First-principles data

YZr₂Al₆ (space group #191) / r2SCAN+SOC / density of states N(E) averaged over approximately EF ± 0.2 eV: 0.319 states/eV per atom
Sc₂C (space group #166) / DFT (PBEsol) / room-temperature resistivity: 37.2 micro-ohm cm
InGa₂AlSb₂As₂ (space group #8) / SevenNet-0 (machine-learned potential) / bulk modulus B0: 46 GPa
Zr2ZnIn (space group I4/mmm) / HSE06 hybrid DFT / ΔHf: -0.32 eV atom⁻¹
CsO (space group #71) / PET-OMAD-S (machine-learned potential) / atomic volume: 25.1 Å³/atom [expt.: volume = 26.11 Å³/atom (diffraction)]
In4GaN2Sb3 (space group R3m) / DFT-LDA / atomic volume: 24.3 Å³/atom
SrLa₂TiO₆ (space group #12) / DFT (PBEsol) (remark: without LO-TO splitting) / highest-frequency Γ mode without LO–TO splitting: 667 cm^-1
BaSrZn₂SiGa (space group #156), on the lattice of BaSrZn2SiSn / r2SCAN+SOC / density of states N(E) averaged over approximately EF ± 0.2 eV: 0.629 states/eV per atom
BaMgAu₂Ga₂ (space group #164) / MACE-MPA-0 (machine-learned potential) (remark: without LO-TO splitting) / highest-frequency Γ mode without LO–TO splitting: 199 cm^-1
Mg₃ScGaO₆ (space group #160) / MACE-MPA-0 (machine-learned potential) (remark: without LO-TO splitting) / highest-frequency Γ mode without LO–TO splitting: 617 cm^-1
HfPt₂Se₅Te (space group #8) / DFT-LDA / reciprocal of the direction-averaged inverse hole effective mass: 0.673 m_e
CoPtFe (space group #44) / DFT (PBEsol) (remark: without LO-TO splitting) / highest-frequency Γ mode without LO–TO splitting: 244 cm^-1